Relaxed structures from a DFT study of Li on Al's site in MgAl2O4 (Fd-3m)

They can include metastable forms and reference structures, such as a clean host or a free molecule. Learned potentials proposed many of the starting structures, and made any amorphous part.

A periodic cell (Al23LiMg12O48, charge +2, net moment 4 μB), relaxed in HSE06:
84
Lattice="-8.0847 -4.0424 4.0424 -4.0424 4.0424 8.0847 -4.0424 8.0847 -4.0424" pbc="T T T"
Al -3.995 6.125 -1.936
O -5.911 6.162 -1.911
O -9.979 3.946 -0.118
O -4.147 6.175 -0.079
O -5.968 7.968 -0.097
Al -2.02 2.028 0.008
Al -8.05 4.042 -0.033
Al -6.061 6.063 0
O -3.926 1.919 0.1
O -6.155 4.159 0.096
O -7.976 5.952 0.078
Mg -7.038 1.008 1.02
Mg -11.149 5.045 0.976
Mg -7.064 9.124 1.02
O -3.927 0.107 1.902
O -2.138 1.904 1.909
O -10.183 1.958 1.941
O -7.965 4.139 1.897
Al -8.128 6.001 1.935
O -6.212 5.964 1.91
Al -2.034 0.005 2.017
Al -4.04 2.021 2.021
Al -6.047 4.037 2.025
O -8.173 -0.095 2.136
Al -10.031 0.042 2.094
O -5.943 2.138 2.134
O -12.243 3.946 2.145
O -4.154 3.936 2.141
O -10.025 6.127 2.1
O -8.285 7.901 2.118
Mg -5.06 -1.008 2.998
Mg -5.061 7.046 3.024
Mg -9.059 3.04 3.066
O -10.002 7.901 3.838
O -8.204 -1.903 3.921
O -4.155 2.124 3.943
O -5.952 3.93 3.937
O -8.261 5.931 3.864
O -9.989 -0.095 3.952
Al -8.083 0 4.042
Al -6.061 2.014 4.034
Al -4.038 4.043 4.04
Al -10.19 6.002 3.996
Li -8.085 8.082 4.047
O -6.176 0.095 4.133
Al -12.157 4.042 4.075
O -12.047 5.952 4.149
O -7.961 1.903 4.164
O -10.229 4.139 4.16
O -6.162 8.268 4.245
O -7.905 10.242 4.219
Mg -11.105 1.008 5.087
Mg -6.999 5.01 5.126
Mg -11.104 9.122 5.059
O -7.992 0.095 5.949
O -10.214 5.965 5.913
Al -6.135 -0.042 5.991
O -6.173 1.872 5.951
O -12.029 4.159 5.97
O -3.935 4.156 5.953
O -7.879 8.268 5.961
Al -8.091 2.014 6.064
Al -10.1 4.038 6.078
Al -12.125 6.064 6.063
O -9.991 2.138 6.182
O -8.188 3.93 6.173
O -14.035 6.163 6.214
O -5.949 6.213 6.176
O -12.221 7.968 6.157
Mg -5.125 3.076 7
Mg -9.127 -1.008 7.064
Mg -9.099 7.047 7.063
O -8.182 2.124 7.97
O -9.984 3.936 7.971
O -12.204 6.175 7.978
Al -10.104 2.021 8.085
Al -8.085 4.043 8.087
Al -14.061 6.125 8.13
O -10.223 0.107 8.198
O -12.025 1.919 8.199
O -6.172 4.156 8.19
O -10.216 1.905 9.987
Al -10.108 0.005 10.091
Al -12.117 2.028 10.105

A periodic cell (Al23LiMg12O48, charge -1, net moment 1 μB), relaxed in HSE06 with forces of up to 0.12 eV/Å left:
84
Lattice="-8.0847 -4.0424 4.0424 -4.0424 4.0424 8.0847 -4.0424 8.0847 -4.0424" pbc="T T T"
Al -6.065 8.076 -2.018
Al -4.019 6.039 -1.927
O -5.945 6.173 -1.904
O -10 3.915 -0.12
O -4.162 6.198 -0.061
O -5.957 7.976 -0.113
Al -2.026 2.029 -0.006
Al -8.056 4.048 -0.011
Al -6.073 6.066 0.011
O -3.935 1.909 0.108
O -6.146 4.157 0.101
O -7.966 5.926 0.085
Mg -7.078 1.006 1.017
Mg -11.132 5.03 0.994
Mg -7.081 9.081 1.03
O -3.935 0.106 1.913
O -2.126 1.908 1.909
O -10.19 1.963 1.935
O -7.954 4.129 1.868
O -6.173 5.948 1.911
Al -4.037 2.018 2.021
Al -6.063 4.044 2.012
Al -8.105 6.081 2.039
O -8.24 7.933 1.996
Al -10.082 8.059 2.044
O -8.189 -0.117 2.14
O -5.943 2.129 2.125
O -12.246 3.915 2.126
O -4.144 3.929 2.128
O -10.033 6.136 2.092
Mg -9.078 3.093 3.047
Mg -5.083 7.087 3.048
Mg -5.053 -1.01 3.056
O -8.207 -1.931 3.919
O -9.985 -0.117 3.935
O -4.146 2.132 3.929
O -5.943 3.926 3.932
O -8.252 5.986 3.874
O -10.13 7.932 3.885
Al -8.089 0.004 4.036
Al -6.067 2.01 4.033
Al -4.038 4.04 4.032
Al -10.086 6.081 4.02
Li -8.079 7.905 4.045
O -6.204 0.118 4.127
O -7.978 1.932 4.147
Al -12.136 4.048 4.069
O -10.257 4.129 4.172
O -12.04 5.926 4.159
O -6.062 8.27 4.19
O -7.919 10.228 4.207
Mg -11.108 1.006 5.047
Mg -7.092 5.054 5.034
Mg -11.095 9.081 5.044
O -7.999 0.118 5.921
O -6.185 1.905 5.94
O -3.93 4.15 5.944
O -12.024 4.157 5.979
O -10.214 5.949 5.952
Al -6.086 8.106 6.039
Al -8.092 2.01 6.058
Al -10.113 4.044 6.061
Al -12.115 6.066 6.052
Al -14.142 8.076 6.06
O -7.935 8.27 6.063
O -10 2.129 6.182
O -8.194 3.926 6.183
O -14.029 6.172 6.181
O -5.96 6.169 6.165
O -12.238 7.976 6.168
Mg -5.12 3.074 7.005
Mg -9.077 7.088 7.042
Mg -9.069 -1.01 7.073
O -8.196 2.132 7.979
O -9.997 3.929 7.981
O -12.185 6.198 7.963
Al -10.104 2.018 8.088
Al -8.093 4.04 8.087
Al -14.052 6.039 8.105
O -10.213 0.106 8.191
O -12.017 1.908 8.191
O -6.181 4.149 8.195
O -10.216 1.908 10
Al -12.131 2.029 10.1

A periodic cell (Al23LiMg12O48, charge +1, net moment 1 μB), relaxed in HSE06:
84
Lattice="-8.0847 -4.0424 4.0424 -4.0424 4.0424 8.0847 -4.0424 8.0847 -4.0424" pbc="T T T"
Al -4.04 6.017 -1.953
Al -6.055 8.048 -2.025
O -5.93 6.148 -1.9
Al -2.086 4.038 -1.806
O -9.981 3.977 -0.115
O -4.124 6.174 -0.087
O -5.911 7.952 -0.129
Al -8.06 4.057 -0.006
Al -6.046 6.037 0.014
O -3.931 1.901 0.138
Al -2.028 1.996 0.051
O -6.169 4.12 0.102
O -7.932 5.994 0.176
Mg -6.937 9.168 0.942
Mg -7.101 1.014 1.014
Mg -11.089 5.098 1.016
O -10.165 1.811 1.792
O -3.926 0.082 1.93
O -2.126 1.873 1.945
O -7.962 4.085 1.881
O -6.116 5.849 1.919
Al -4.041 1.983 2.046
Al -6.05 3.976 2.021
O -8.265 -0.097 2.127
O -12.197 3.891 2.086
Al -8 5.976 2.109
O -9.898 6.269 2.064
O -5.952 2.086 2.154
O -4.15 3.886 2.159
O -7.532 8.05 2.44
Mg -5.041 7.049 2.947
Mg -9.103 3.006 3.01
Mg -5.046 -1.017 3.074
O -6.538 8.259 3.525
O -8.209 -1.9 3.938
O -8.245 5.972 3.904
O -10.104 7.944 3.878
O -9.999 -0.117 4.032
O -4.155 2.104 3.963
O -5.95 3.893 3.96
Al -12.106 4.041 4.041
Al -10.077 6.061 4.024
Al -8.098 0.002 4.058
Al -6.067 1.997 4.06
Al -4.057 4.047 4.051
O -10.239 4.126 4.124
O -12.017 5.943 4.113
O -6.179 0.099 4.211
O -7.988 1.9 4.159
O -7.961 10.299 4.201
Li -8.251 7.821 4.275
Mg -11.103 9.107 5.033
Mg -11.144 1.004 5.117
Mg -7.082 5.035 5.057
O -12.025 4.182 5.94
O -3.946 4.192 5.948
O -10.215 5.961 5.932
O -8.072 0.118 5.951
O -6.195 1.865 5.976
Al -12.105 6.102 6.026
Al -6.271 -0.005 6.136
Al -8.139 2.044 6.067
Al -10.115 4.062 6.054
O -14.015 6.294 6.113
O -7.923 8.233 6.076
O -10.028 2.162 6.182
O -8.2 3.93 6.188
O -5.99 6.209 6.183
O -12.219 8.024 6.186
Mg -5.146 3.11 6.979
Mg -9.137 -1.004 7.103
Mg -9.085 7.052 7.074
O -12.27 6.141 7.932
O -8.22 2.139 7.976
O -10.012 3.957 7.975
Al -14.136 6.146 7.992
Al -10.13 2.06 8.088
Al -8.108 4.04 8.102
O -10.24 0.156 8.191
O -12.055 1.947 8.198
O -6.189 4.149 8.201
O -10.238 1.958 10.003
Al -10.094 0.073 10.088
Al -12.152 2.044 10.104

A periodic cell (Al23LiMg12O48, charge -2), relaxed in DD-RSH-CAM:
84
Lattice="-8.0847 -4.0424 4.0424 -4.0424 4.0424 8.0847 -4.0424 8.0847 -4.0424" pbc="T T T"
Al -4.02 6.044 -2.039
Al -6.056 8.078 -2.009
O -5.955 6.183 -1.908
O -9.957 3.953 -0.135
O -4.172 6.207 -0.083
O -5.968 7.973 -0.107
Al -2.016 2.025 -0.005
Al -8.071 4.043 -0.012
Al -6.061 6.063 0
O -3.928 1.902 0.118
O -6.154 4.154 0.107
O -7.95 5.92 0.082
Mg -7.103 1.013 1.008
Mg -11.129 4.996 0.995
Mg -7.093 9.08 1.036
O -3.932 0.114 1.912
O -2.137 1.908 1.91
O -7.948 4.134 1.875
O -6.168 5.945 1.907
O -10.175 1.956 1.95
Al -4.04 2.021 2.021
Al -6.067 4.05 2.009
Al -8.103 6.083 2.038
O -8.257 7.91 1.958
Al -10.08 8.057 2.044
O -5.944 2.135 2.132
O -4.149 3.928 2.13
O -10.033 6.128 2.092
O -8.172 -0.127 2.163
O -12.26 3.952 2.168
Mg -9.079 3.088 3.046
Mg -5.049 -1.013 3.063
Mg -5.077 7.09 3.052
O -8.197 -1.934 3.928
O -4.153 2.141 3.923
O -5.939 3.928 3.924
O -8.256 6 3.869
O -10.161 7.911 3.868
O -9.962 -0.127 3.953
Al -8.082 0 4.042
Al -6.066 2.017 4.046
Al -4.038 4.043 4.04
Al -10.087 6.082 4.021
Li -8.093 8.071 4.049
O -6.204 0.127 4.132
Al -12.136 4.043 4.053
O -7.968 1.934 4.157
O -10.249 4.133 4.177
O -12.042 5.921 4.175
O -6 8.26 4.217
O -7.908 10.176 4.217
Mg -11.117 1.013 5.021
Mg -7.09 5.068 5.035
Mg -11.088 9.08 5.032
O -7.992 0.127 5.921
O -6.178 1.918 5.947
O -3.922 4.158 5.941
O -12.017 4.154 5.97
O -10.218 5.945 5.957
Al -6.085 8.112 6.04
Al -8.078 2.017 6.06
Al -10.116 4.05 6.058
Al -12.125 6.064 6.064
Al -14.134 8.078 6.069
O -7.909 8.258 6.121
O -9.993 2.135 6.181
O -8.201 3.928 6.186
O -14.032 6.182 6.169
O -5.945 6.166 6.179
O -12.232 7.973 6.156
Mg -9.073 7.09 7.048
Mg -9.062 -1.013 7.076
Mg -5.033 3.017 7.092
O -8.201 2.141 7.972
O -9.994 3.928 7.976
O -12.207 6.207 7.952
Al -10.104 2.021 8.085
Al -8.085 4.043 8.087
Al -14.165 6.044 8.104
O -10.213 0.114 8.192
O -12.006 1.902 8.196
O -6.184 4.158 8.203
O -10.215 1.907 9.988
Al -12.129 2.025 10.11

A periodic cell (Al23LiMg12O48, charge -1, net moment 1 μB), relaxed in DD-RSH-CAM with forces of up to 0.12 eV/Å left:
84
Lattice="-8.0847 -4.0424 4.0424 -4.0424 4.0424 8.0847 -4.0424 8.0847 -4.0424" pbc="T T T"
Al -6.058 8.075 -2.016
Al -4.014 6.045 -1.909
O -5.934 6.173 -1.897
O -9.982 3.914 -0.12
O -4.163 6.204 -0.059
O -5.954 7.973 -0.115
Al -2.023 2.036 -0.005
Al -8.049 4.051 -0.013
Al -6.072 6.069 0.017
O -3.927 1.907 0.115
O -6.143 4.166 0.108
O -7.958 5.922 0.085
Mg -7.071 1.007 1.019
Mg -11.128 5.029 0.996
Mg -7.085 9.075 1.032
O -3.926 0.112 1.912
O -2.127 1.904 1.907
O -10.191 1.968 1.933
O -7.946 4.128 1.862
O -6.175 5.947 1.913
Al -4.034 2.02 2.023
Al -6.061 4.046 2.014
Al -8.105 6.075 2.034
O -8.249 7.915 1.986
Al -10.081 8.058 2.043
O -8.188 -0.115 2.147
O -5.936 2.134 2.131
O -12.243 3.913 2.141
O -4.145 3.926 2.134
O -10.03 6.137 2.094
Mg -9.075 3.095 3.049
Mg -5.049 -1.01 3.056
Mg -5.078 7.094 3.053
O -8.207 -1.926 3.917
O -9.976 -0.115 3.936
O -4.148 2.137 3.927
O -5.935 3.921 3.93
O -8.26 5.972 3.864
O -10.135 7.916 3.876
Al -8.086 0.006 4.038
Al -6.065 2.009 4.034
Al -4.034 4.042 4.032
Al -10.09 6.074 4.018
O -6.206 0.122 4.127
Al -12.136 4.052 4.075
Li -8.072 7.866 4.062
O -7.972 1.931 4.152
O -10.261 4.128 4.178
O -12.038 5.922 4.165
O -6.045 8.286 4.201
O -7.926 10.28 4.197
Mg -7.093 5.051 5.031
Mg -11.091 9.075 5.039
Mg -11.105 1.007 5.053
O -7.996 0.122 5.918
O -6.187 1.907 5.937
O -3.925 4.161 5.937
O -10.211 5.946 5.949
O -12.016 4.166 5.98
Al -6.084 8.113 6.04
Al -8.09 2.009 6.059
Al -10.109 4.046 6.063
Al -12.106 6.069 6.051
Al -14.14 8.075 6.065
O -7.924 8.286 6.077
O -9.993 2.134 6.187
O -8.193 3.921 6.189
O -14.021 6.173 6.19
O -5.956 6.175 6.168
O -12.239 7.973 6.169
Mg -5.145 3.111 6.979
Mg -9.071 7.094 7.046
Mg -9.068 -1.009 7.075
O -8.196 2.137 7.976
O -9.99 3.926 7.979
O -12.183 6.204 7.96
Al -10.1 2.02 8.089
Al -8.092 4.042 8.09
Al -14.033 6.045 8.109
O -10.212 0.112 8.198
O -12.009 1.907 8.197
O -6.186 4.161 8.199
O -10.217 1.904 9.996
Al -12.129 2.035 10.101

A periodic cell (Al23LiMg12O48, net moment 2 μB), relaxed in DD-RSH-CAM:
84
Lattice="-8.0847 -4.0424 4.0424 -4.0424 4.0424 8.0847 -4.0424 8.0847 -4.0424" pbc="T T T"
Al -6.057 8.072 -2.024
Al -4.02 6.046 -1.896
O -5.937 6.173 -1.887
O -9.977 3.92 -0.12
O -5.945 7.974 -0.114
Al -2.026 2.033 -0.004
Al -8.055 4.041 -0.021
Al -6.068 6.072 0.026
O -4.162 6.213 -0.047
O -3.929 1.903 0.121
O -6.163 4.169 0.119
O -7.971 5.949 0.127
Mg -6.977 9.188 0.943
Mg -7.068 1.004 1.013
Mg -11.131 5.031 0.992
O -3.925 0.105 1.914
O -2.133 1.898 1.914
O -10.203 1.956 1.922
O -7.957 4.099 1.874
O -6.194 5.938 1.925
O -8.237 7.929 1.865
Al -4.036 2.013 2.019
Al -6.048 4.029 2.019
Al -8.107 5.942 2.039
O -8.191 -0.114 2.14
O -5.937 2.124 2.136
O -12.24 3.912 2.138
O -4.151 3.924 2.133
O -10.011 6.156 2.086
Mg -5.056 -1.02 3.031
Mg -9.086 3.053 3.056
Mg -5.079 7.099 3.05
O -8.242 6.015 3.846
O -10.062 7.944 3.843
O -8.206 -1.921 3.917
O -9.977 -0.117 3.939
O -4.151 2.139 3.926
O -5.942 3.917 3.932
Al -8.102 0.001 4.024
Al -6.064 2.011 4.036
Al -4.041 4.053 4.031
Al -10.086 6.076 4.016
Al -12.121 4.058 4.065
O -6.183 0.107 4.161
O -7.965 1.91 4.152
O -10.244 4.145 4.166
O -12.028 5.944 4.156
O -6.108 8.281 4.18
O -7.935 10.264 4.194
Li -8.084 7.819 4.31
Mg -7.088 5.055 5.029
Mg -11.077 9.083 5.028
Mg -11.109 1.004 5.055
O -8.014 0.116 5.921
O -6.192 1.887 5.941
O -3.927 4.162 5.937
O -10.2 5.964 5.935
O -12.013 4.177 5.97
Al -6.086 8.109 6.048
Al -6.167 -0.031 6.076
Al -8.103 2.028 6.056
Al -10.108 4.052 6.061
Al -12.095 6.079 6.051
Al -14.137 8.094 6.065
O -7.932 8.28 6.112
O -9.993 2.14 6.179
O -8.193 3.927 6.179
O -14.011 6.193 6.192
O -5.96 6.179 6.166
O -12.225 7.986 6.171
Mg -5.149 3.111 6.98
Mg -9.091 -1.008 7.07
Mg -9.081 7.088 7.081
O -8.196 2.132 7.969
O -9.986 3.93 7.971
O -12.183 6.199 7.957
Al -10.104 2.023 8.083
Al -8.09 4.04 8.089
Al -14.038 6.047 8.109
O -10.219 0.11 8.198
O -12.012 1.912 8.191
O -6.187 4.16 8.199
O -10.221 1.907 9.989
Al -12.134 2.033 10.096

A periodic cell (Al23LiMg12O48, charge +2), relaxed in DD-RSH-CAM:
84
Lattice="-8.0847 -4.0424 4.0424 -4.0424 4.0424 8.0847 -4.0424 8.0847 -4.0424" pbc="T T T"
Al -6.061 8.065 -2.034
O -5.915 6.142 -1.907
Al -4.01 6.052 -1.891
O -9.976 3.953 -0.111
O -4.143 6.192 -0.052
O -5.943 7.95 -0.128
Al -2.015 2.018 0.024
Al -8.041 4.045 -0.042
Al -6.059 6.057 -0.01
O -3.919 1.907 0.12
O -6.17 4.16 0.114
O -7.974 5.948 0.077
Mg -6.969 9.187 0.92
Mg -7.045 1.005 1.023
Mg -11.137 5.056 0.999
O -3.919 0.103 1.904
O -10.19 1.925 1.903
O -2.131 1.888 1.914
O -7.972 4.134 1.893
O -6.221 5.948 1.9
Al -8.115 5.962 1.906
O -8.22 7.922 1.907
Al -4.038 2.013 2.018
Al -6.051 4.02 2.021
O -8.207 -0.098 2.134
Al -10.1 0.016 2.137
O -5.94 2.13 2.142
O -12.224 3.895 2.128
O -4.161 3.935 2.139
O -9.984 6.159 2.11
Mg -4.953 6.968 2.915
Mg -5.066 -1.003 3.002
Mg -9.079 3.031 3.055
O -8.198 -1.904 3.921
O -4.153 2.138 3.926
O -5.942 3.918 3.934
O -8.216 5.952 3.871
O -10.092 7.912 3.852
O -9.973 -0.11 3.971
Al -8.085 0 4.046
Al -6.058 2.008 4.04
Al -12.136 4.042 4.05
Al -4.034 4.042 4.036
Al -10.237 6.07 4.012
O -10.212 4.189 4.141
O -12.074 5.934 4.144
O -6.168 0.099 4.172
O -7.959 1.905 4.16
O -5.939 8.241 4.176
O -7.911 10.224 4.188
Li -8.416 8.077 4.382
Mg -11.132 9.097 5.04
Mg -11.097 0.995 5.083
Mg -6.98 4.979 5.14
O -8.011 0.111 5.933
O -12.001 4.178 5.943
O -3.931 4.168 5.945
O -10.218 5.983 5.914
O -6.182 1.883 5.957
Al -6.178 -0.014 6.064
Al -8.105 2.025 6.06
Al -10.092 4.065 6.064
Al -12.121 6.067 6.061
O -7.89 8.257 6.052
O -9.998 2.157 6.174
O -8.193 3.929 6.179
O -14.034 6.181 6.223
O -5.951 6.202 6.187
O -12.242 7.963 6.17
Mg -5.136 3.107 6.986
Mg -9.125 -0.996 7.058
Mg -9.077 7.076 7.087
O -8.204 2.137 7.963
O -9.987 3.941 7.963
O -12.208 6.178 7.974
Al -10.101 2.031 8.082
Al -8.092 4.044 8.094
Al -14.035 6.172 8.119
O -10.224 0.11 8.203
O -12.008 1.905 8.197
O -6.177 4.156 8.195
O -10.226 1.913 9.984
Al -10.107 0.022 10.092
Al -12.123 2.036 10.103

A periodic cell (Al23LiMg12O48, charge +1, net moment 1 μB), relaxed in DD-RSH-CAM with forces of up to 0.17 eV/Å left:
84
Lattice="-8.0847 -4.0424 4.0424 -4.0424 4.0424 8.0847 -4.0424 8.0847 -4.0424" pbc="T T T"
Al -6.054 8.052 -2.021
Al -4.041 6.024 -1.933
O -5.924 6.154 -1.896
Al -2.091 4.039 -1.802
O -9.979 3.964 -0.115
O -4.132 6.176 -0.081
O -5.912 7.952 -0.131
Al -8.056 4.054 -0.009
Al -6.049 6.041 0.018
O -3.929 1.895 0.143
Al -2.032 1.994 0.053
O -6.17 4.127 0.104
O -7.93 5.985 0.179
Mg -7.096 1.011 1.017
Mg -11.095 5.093 1.014
Mg -6.928 9.172 0.952
O -10.176 1.813 1.783
O -3.924 0.086 1.929
O -2.132 1.871 1.943
O -7.959 4.086 1.874
O -6.129 5.842 1.918
Al -4.043 1.983 2.046
Al -6.048 3.977 2.019
O -8.272 -0.101 2.135
O -12.2 3.888 2.106
Al -8.004 5.962 2.109
O -9.9 6.275 2.06
O -5.949 2.093 2.16
O -4.155 3.884 2.165
O -7.489 8.069 2.47
Mg -5.032 7.039 2.926
Mg -9.102 3.013 3.012
Mg -5.05 -1.016 3.076
O -6.495 8.262 3.523
O -8.217 -1.895 3.935
O -8.249 5.967 3.894
O -10.115 7.937 3.866
O -9.999 -0.12 4.024
O -4.155 2.104 3.96
O -5.948 3.887 3.959
Al -12.106 4.044 4.036
Al -10.075 6.064 4.023
Al -8.105 0.004 4.058
Al -6.07 1.996 4.061
Al -4.058 4.047 4.052
O -10.244 4.133 4.127
O -12.013 5.941 4.121
O -6.194 0.103 4.213
O -7.991 1.898 4.163
O -7.953 10.306 4.18
Li -8.241 7.813 4.262
Mg -11.104 9.103 5.033
Mg -11.143 1.002 5.119
Mg -7.088 5.037 5.053
O -8.08 0.119 5.946
O -12.015 4.187 5.933
O -3.948 4.195 5.944
O -10.212 5.957 5.927
O -6.208 1.86 5.972
Al -12.095 6.104 6.025
Al -6.296 -0.009 6.134
Al -8.144 2.046 6.067
Al -10.115 4.063 6.053
O -14.001 6.299 6.116
O -7.92 8.247 6.078
O -10.025 2.164 6.186
O -8.203 3.925 6.191
O -5.99 6.212 6.19
O -12.222 8.024 6.191
Mg -5.165 3.121 6.962
Mg -9.139 -1.006 7.107
Mg -9.083 7.055 7.075
O -12.259 6.146 7.929
O -8.226 2.141 7.974
O -10.007 3.951 7.974
Al -14.107 6.137 7.984
Al -10.132 2.059 8.088
Al -8.11 4.039 8.105
O -10.243 0.158 8.199
O -12.052 1.944 8.2
O -6.191 4.151 8.206
O -10.242 1.95 10
Al -10.094 0.07 10.089
Al -12.155 2.043 10.102

A periodic cell (Al23LiMg12O48, charge +2, net moment 4 μB), relaxed in HSE06 with forces of up to 0.10 eV/Å left:
84
Lattice="-8.0847 -4.0424 4.0424 -4.0424 4.0424 8.0847 -4.0424 8.0847 -4.0424" pbc="T T T"
Al -4.001 6.111 -1.931
O -5.918 6.158 -1.913
O -9.985 3.95 -0.111
O -4.152 6.181 -0.069
O -5.964 7.963 -0.102
Al -2.023 2.026 0.01
Al -8.052 4.042 -0.031
Al -6.06 6.062 -0.003
O -3.928 1.921 0.098
O -6.165 4.155 0.101
O -7.978 5.954 0.084
Mg -7.04 1.006 1.02
Mg -11.155 5.048 0.986
Mg -7.016 9.164 0.984
O -3.927 0.109 1.903
O -2.137 1.904 1.912
O -10.18 1.954 1.935
O -7.973 4.135 1.902
O -6.218 5.949 1.908
Al -8.125 5.983 1.937
Al -2.03 -0.001 2.014
Al -4.041 2.023 2.017
Al -6.049 4.03 2.026
O -8.254 7.909 1.998
O -8.186 -0.095 2.133
Al -10.055 0.041 2.102
O -5.944 2.133 2.136
O -12.243 3.937 2.147
O -4.155 3.938 2.138
O -10.018 6.132 2.096
Mg -5.061 -1.006 3
Mg -5.026 7.006 2.977
Mg -9.069 3.037 3.072
O -10.002 7.896 3.84
O -8.206 -1.901 3.92
O -4.154 2.132 3.938
O -5.957 3.932 3.939
O -8.26 5.98 3.863
O -9.987 -0.098 3.956
Al -8.086 0 4.046
Al -6.061 2.013 4.038
Al -4.04 4.043 4.042
Al -10.194 6.018 4.003
O -6.174 0.095 4.145
Al -12.15 4.042 4.068
O -7.961 1.901 4.165
O -10.23 4.148 4.16
O -12.057 5.945 4.155
Li -8.211 8.086 4.17
O -6.045 8.26 4.215
O -7.902 10.189 4.219
Mg -11.094 9.095 5.045
Mg -11.105 1.008 5.081
Mg -7.007 5.021 5.124
O -7.997 0.098 5.947
O -10.214 5.97 5.921
Al -6.143 -0.041 6.016
O -6.175 1.869 5.955
O -12.023 4.163 5.967
O -3.937 4.152 5.959
O -7.88 8.274 5.962
Al -8.093 2.016 6.067
Al -10.097 4.043 6.075
Al -12.123 6.065 6.063
O -9.993 2.138 6.182
O -8.186 3.93 6.173
O -14.033 6.177 6.22
O -5.954 6.215 6.177
O -12.226 7.973 6.167
Mg -5.123 3.063 7.009
Mg -9.122 -1.008 7.065
Mg -9.086 7.074 7.053
O -8.181 2.122 7.972
O -9.985 3.933 7.972
O -12.209 6.173 7.981
Al -10.099 2.02 8.085
Al -8.084 4.042 8.086
Al -14.062 6.144 8.127
O -10.221 0.104 8.2
O -12.021 1.91 8.198
O -6.171 4.155 8.188
O -10.219 1.909 9.989
Al -10.108 0.013 10.094
Al -12.122 2.03 10.105

A periodic cell (Al23LiMg12O48, charge +1, net moment 3 μB), relaxed in HSE06:
84
Lattice="-8.0847 -4.0424 4.0424 -4.0424 4.0424 8.0847 -4.0424 8.0847 -4.0424" pbc="T T T"
Al -4.009 6.146 -1.941
O -5.92 6.17 -1.912
O -9.989 3.932 -0.114
O -4.149 6.172 -0.088
O -5.939 7.968 -0.114
Al -2.024 2.027 -0.008
Al -8.063 4.038 -0.016
Al -6.067 6.066 0.01
O -3.925 1.906 0.112
O -6.16 4.163 0.102
O -7.973 5.958 0.115
Mg -7.052 1.009 1.016
Mg -11.129 5.06 0.983
Mg -6.998 9.163 0.954
O -3.925 0.104 1.911
O -2.129 1.908 1.908
O -10.195 1.95 1.938
O -7.961 4.099 1.873
O -6.186 5.945 1.917
O -8.248 7.915 1.887
Al -10.031 0.033 2.04
Al -2.027 0 2.013
Al -4.034 2.017 2.024
Al -6.049 4.033 2.025
Al -8.105 5.955 2.037
O -8.175 -0.101 2.134
O -5.935 2.127 2.129
O -12.235 3.949 2.129
O -4.148 3.93 2.13
O -10.016 6.153 2.103
Mg -5.052 -1.013 3.023
Mg -9.075 3.061 3.066
Mg -5.095 7.08 3.053
O -8.207 -1.904 3.918
O -10.001 -0.099 3.928
O -4.148 2.134 3.932
O -5.945 3.922 3.936
O -8.231 6.021 3.864
O -10.024 7.959 3.867
Al -8.082 0.003 4.041
Al -6.058 2.015 4.04
Al -4.042 4.05 4.035
Al -10.09 6.057 4.021
Al -12.127 4.066 4.074
Li -8.11 7.829 4.108
O -6.172 0.102 4.151
O -7.966 1.907 4.151
O -10.25 4.135 4.164
O -12.03 5.954 4.157
O -6.191 8.273 4.217
O -7.923 10.201 4.213
Mg -7.075 5.049 5.041
Mg -11.087 9.091 5.034
Mg -11.106 1.012 5.076
O -8.01 0.109 5.934
O -6.18 1.885 5.948
O -10.213 5.954 5.937
O -12.036 4.156 5.978
O -3.933 4.153 5.952
Al -6.142 -0.025 6.068
Al -8.093 2.025 6.061
Al -10.11 4.037 6.065
Al -12.117 6.069 6.054
O -7.912 8.271 6.147
O -9.994 2.136 6.181
O -8.19 3.929 6.174
O -14.033 6.177 6.201
O -5.96 6.2 6.156
O -12.227 7.982 6.172
Mg -5.125 3.072 7.004
Mg -9.098 -1.008 7.072
Mg -9.147 7.007 7.119
O -8.191 2.127 7.974
O -9.988 3.937 7.973
O -12.203 6.176 7.967
Al -10.103 2.023 8.085
Al -8.085 4.032 8.084
Al -14.073 6.083 8.112
O -10.22 0.107 8.198
O -12.023 1.921 8.194
O -6.172 4.157 8.191
O -10.22 1.912 9.994
Al -10.101 0.01 10.101
Al -12.127 2.021 10.099
